DFT results

crystal	space group	system	theory	remark	result	measured
rhombohedral ordered RbO3I0.5Br0.5	R3m	-	DFT-r2SCAN	-	cell parameter a 6.318 Å; c 16.03 Å; mass density 4.259 g/cm^3; average distance from each atom to its closest neighbor 2.006 Å; shortest center-to-vertex distance in the I coordination polyhedron 1.809 Å; longest I bond length in the first coordination shell 1.809 Å	-
cubic SiO2 (silicon dioxide)	Fd-3m	+1.2% [111] uniaxial strain	Vashishta (force field)	without LO-TO splitting	highest-frequency Γ mode without LO–TO splitting 551 cm-1	unstrained SiO2 (P42/mnm): highest zone-centre phonon 966.2 cm⁻¹ (Raman)
cubic Li2AgSn	F-43m	-	PBEsol+D3(BJ)	-	density of states within about 0.2 eV of the Fermi energy 0.245 states/eV per atom; Fermi-surface average of vF 10.61 10⁵ m/s	-
orthorhombic AuMn2TiO4	Pmmm	-	LDA (VWN)	-	net magnetic moment μ 1.17 Bohr magnetons per atom	-
trigonal ordered W0.5Mo0.5Se1.5Te0.5	P3m1	-1.6% [0001] uniaxial strain	DFT-HSE06	-	calculated band gap 0.99 eV	-
orthorhombic ordered In0.5Al0.5P	Pmn2_1	-	SCAN	-	conduction-band effective mass 0.33 mₑ	-
rhombohedral GeSiCSn	R3m	-	rev-vdW-DF2	-	volume per atom 18.4 Å³ per atom	-
ferroelectric LiNbO3	R3c	-1.5% biaxial strain in the (0001) plane	DFT-PBE	-	out-of-plane strain ε⊥ for the (0001) orientation 0.869 %	-